Computed values

| Formula | Space group | Case | Theory | Result | observed |
|---|---|---|---|---|---|
| ordered Hf₀.₂₅Zr₀.₅Ti₀.₂₅O₂ | No. 121 | ε_[001] = +0.8%, uniaxial | PBE | computed band gap 3.45 eV | - |
| Ti₂AlO₄ | No. 227 | at a pressure of 9 GPa | GFN1-xTB (tight binding) | DOS near E_F (about ±0.4 eV) 1.132 states/eV per atom | - |
| H₂CdGeO₄ | No. 6 | - | LDA | E_form -1.56 eV/atom | - |
| bcc Fe | Im-3m | - | PBEsol | single-crystal elastic constant C44 120.6 GPa; maximum local spin moment 2.171 μB | C44 117 GPa (bcc), ordered moment 2.18 μB (for Fe, spin moment, 3d plus 4s, neutron diffraction) |
| MgCdZn2O4 | C2 | Amm2 order | mBJ | computed band gap 2.48 eV | - |
| Sn (tin) | No. 148 | - | revTPSS | DOS near E_F (about ±0.2 eV) 0.189 states/eV per atom | - |
| GeC₃ | No. 187 | in the unit cell of SiC₃ | r²SCAN+rVV10 | computed band gap 0.00 eV | - |
| ordered Sc₀.₅Ga₀.₂₅Al₀.₂₅N | No. 160 | at a pressure of 6 GPa | PBEsol | computed E_g^dir 1.373 eV | - |
| ordered Ga₀.₅Al₀.₅N | No. 156 | ε_[0001] = -0.75%, uniaxial | PBE | a 3.177 Å; cell length c 20.41 Å; calculated density 4.645 g cm⁻³; average distance from each atom to its closest neighbor 1.919 Å; shortest Ga–neighbor distance in the first coordination shell 1.945 Å; longest Ga bond length in the first coordination shell 1.979 Å | - |
| LiCrRu₂ | No. 225 | (001)-plane biaxial strain: +1%, cell clamped out of plane | PBE | lowest optical phonon frequency at Γ (imaginary shown as negative) 84.14 cm^-1 | - |
| cotunnite-type SrH2 | Pnma | -2.4% biaxial strain in the (001) plane | PBE | V/N 14.5 Å³ per atom | unstrained SrH2 (Pnma): volume 14.93 Å³/atom (293 K, diffraction) |
| MgZnTe2 | P3m1 | - | PBEsol | V/N 30.6 Å³ per atom | - |
| In₃Al₂BP₆ | No. 8 | - | AM05 | reciprocal of the direction-averaged inverse hole effective mass 0.311 m₀ | - |
| IrAu | Pm-3m | - | rSCAN | magnetic moment per atom 0.45 μB/atom | - |
| delta′-niobium mononitride | - | - | PBE | V/N 10.7 Å³ per atom | volume 10.55 Å³/atom (diffraction) |
| IrCo3 | Pm-3m | - | PET-OMat-S (machine-learned potential) | lowest optical phonon frequency at Γ (imaginary shown as negative) 134.5 cm^-1 | - |